Computed values

Formula	Space group	Theory	Remark	Calculated electronic band gap [eV]	experiment
Sb4Te3Se3	P21/m	DD-r²SCANH with spin-orbit coupling	-	0.67	Sb2Se1.5Te1.5 (alloy): optical gap = 0.09 eV (optical properties)
Cu3Te2S	Cmcm	DFT-HSE06	-	0.00	-
MgCd2ZnTe4	I-4	DFT-HSE06	-	2.08	-
AgZn2GaS4	Pmn21	DFT-r2SCAN	-	2.16	-
Sc2InO	Cmcm	DFT-HSE06	-	0.00	-
iridarsenite (IrAs2)	P21/c	HSEsol	-	1.46	optical gap = 1.0 eV (300 K, direct, approximate)
diopside (CaMgSi2O6)	-	DFT-HSE06	-	7.01	-
La2O	R-3m	r²SCAN+rVV10	-	0.00	-
pyrite-type CdS2	Pa-3	DFT-HSE06	-	2.19	-
orthorhombic MgSiN2	-	an optimally tuned hybrid	-	6.44	band gap = 5.6 eV (wurtzite-type superstructure, orthorhombic, powder, X-ray absorption and emission spectroscopy)
Ba2VBr6	P21/c	DFT-HSE06	-	4.25	-
MgZn2N2	P-3m1	optB86b-vdW	-	0.30	-
NdAlTeO6	P-31c	DFT-HSE06	4f levels left out	5.60	-
Co2O3	Pbcn	DD-r²SCANH	-	2.41	Co2O3 (phase not stated): band gap = 1.8 eV (approximate value)
AgZnInTe3	C222	DFT-HSE06	-	0.98	-
Li3La7Fe2O16	Cm	DFT-HSE06	-	3.33	-
zincospiroffite (Zn2Te3O8)	-	r²SCANh	-	4.71	band gap = 3.75 eV (single crystal, optical absorption)
CaMg2N2	P-3m1	TASK	-	3.68	band gap = 3.25 eV (powder, optical reflectance)
Ba6ThO8	Fm-3m	DFT-HSE06	-	4.09	-
Na2MgSiO4	Pc	DFT-HSE06	-	5.64	-
Sr2Sc2O5	Pbam	DD-RSH-CAM with spin-orbit coupling	-	5.77	-
CaMgF4	P21/c	DFT-HSE06	-	9.57	-
PbMn2O6	P-31m	DFT-HSE06	-	2.11	-
CdAlAsSe	R3m	r²SCAN+rVV10	-	1.62	-
Mg2PtO4	Imma	DFT-HSE06	-	2.90	-
InAlSe2	I4/mcm	DFT-r2SCAN	-	0.00	-
Cu2Ga2TeSe3	C2	DFT-HSE06	-	1.35	-
CsNdHgSe3	Cmcm	DFT-HSE06	4f levels left out	2.26	-
Pb15TiO17	Pmm2	DFT-HSE06	-	2.17	-
cubic Cs2AgSbBr6	-	DFT-HSE06	-	1.48	band gap = 1.64 eV (double perovskite, indirect)
β-BiFeO3	Pnma	r²SCAN+U	-	2.21	-
Sr4(CN2)N2	Pnma	DFT-HSE06	-	2.22	-